{"formula": "Au5Al3", "sg": "P4/mmm", "xc": "MS-B86bl", "average volume per atom [Å^3/atom]": 16}
{"formula": "hexagonal close-packed barium metal", "case": "started as hcp", "measured": "Ba (phase not stated): band gap = 0 eV (metallic, no gap)", "xc": "HSE06 hybrid DFT", "calculated band gap [eV]": 0.0}
{"formula": "VMnAs", "sg": "P4/nmm", "measured": "volume = 14.97 Å³/atom (diffraction)", "xc": "DFT (PBEsol)", "average volume per atom [Å^3/atom]": 14}
{"formula": "YTeF", "sg": "Pnma", "case": "on the lattice of YSeF", "xc": "HISS", "calculated band gap [eV]": 2.2}
{"formula": "AgSbS", "sg": "C2/m", "xc": "HSEsol", "remark": "doubtful: this method may have relaxed the cell to another structure than the given one", "calculated minimum direct band gap [eV]": 0.707}
{"formula": "SnGe5", "sg": "Imm2", "case": "+1.5% biaxial strain in the (010) plane", "xc": "PET-MAD-S 1.6 (machine-learned potential)", "lowest ω_opt(Γ) (< 0 if imaginary) [cm⁻¹]": 66.17}
{"formula": "nickel disulphide (NiS2)", "sg": "P-3m1", "xc": "DFT-LDA", "remark": "doubtful: it relaxed to a cell whose proportions differ from the given one's by over 8%", "lowest ω_opt(Γ) (< 0 if imaginary) [cm⁻¹]": 212.9}
{"formula": "Li2NbSbO6", "sg": "R-3", "xc": "DFT (PBEsol)", "elastic modulus C13 [GPa]": 105.0, "elastic modulus C33 [GPa]": 265.9, "elastic modulus C44 [GPa]": 116.4, "isotropic Poisson ratio (VRH)": 0.225, "polycrystalline longitudinal sound velocity [km/s]": 7.405, "transverse elastic wave velocity in the polycrystal [km/s]": 4.413}
{"formula": "Pd3TeS5", "sg": "Cm", "xc": "r²SCAN+D3(BJ)", "average volume per atom [Å^3/atom]": 19}
{"formula": "cadmium aluminum selenide (CdAl2Se4)", "sg": "P-42m", "measured": "CdAl2Se4 (I-4): optical gap = 2.95 eV (assuming a direct transition, at room temperature, by optical transmittance and reflectance, on a single crystal)", "xc": "rev-vdW-DF2", "calculated band gap [eV]": 1.6}
{"formula": "zirconium(IV) sulfide (ZrS2)", "sg": "R-3m", "case": "+1% biaxial strain in the (0001) plane, other dimensions held", "measured": "ZrS2 (P-3m1): band gap = 1.68 eV (n-type)", "xc": "GW (G₀W₀@r²SCAN)", "calculated band gap [eV]": 2.0}
{"formula": "WNbS2Se2", "sg": "R3m", "xc": "rVV10", "elastic modulus C33 [GPa]": 55.21, "elastic modulus C44 [GPa]": 11.94, "isotropic Poisson ratio (VRH)": 0.262}